In experiments on unstrained PbO2 (P42/mnm), the volume is 13.87 Å³/atom (diffraction). When pyrite-type plumbic oxide (+0.5% equibiaxial strain in (001)) is calculated with GGA-PBEsol, the mean atomic volume is 13.0 A^3/atom.
When Mo4Ru5Al (space group P4/mmm) is calculated with PET-OMat-S (machine-learned potential), the mean atomic volume is 14.6 A^3/atom.
We ran GGA-PBEsol on Fe5Al6 (space group Immm) (-0.5% biaxial strain in the (010) plane) and found that its d_max from Al to its first coordination shell is 3.191 Å and its lattice strain Δd/d0 of the (010) planes is 0.502 %.
When Ca2AuO2Cl (space group R-3m) (+1% equibiaxial strain in (0001)) is calculated with DFT-LDA, the effective mass of electrons is 0.50 m_0.
We ran GGA-PBEsol on Al4NP2As (space group Pmm2) (remark: doubtful) and found that its hole effective mass (harmonic mean over directions) is 0.366 m_0.
We ran TASK on SrGeTe2 (space group P4/mmm) and found that its hole effective mass (harmonic mean over directions) is 0.108 m_0.
We ran GAM on W2Mo2CrN5 (space group P3m1) (+1.5% uniaxial strain parallel to [0001]) and found that its mean atomic volume is 10.0 A^3/atom.
We ran r²SCAN on TaCo4Ge6 (space group I-42m) and found that its mean atomic volume is 14.4 A^3/atom.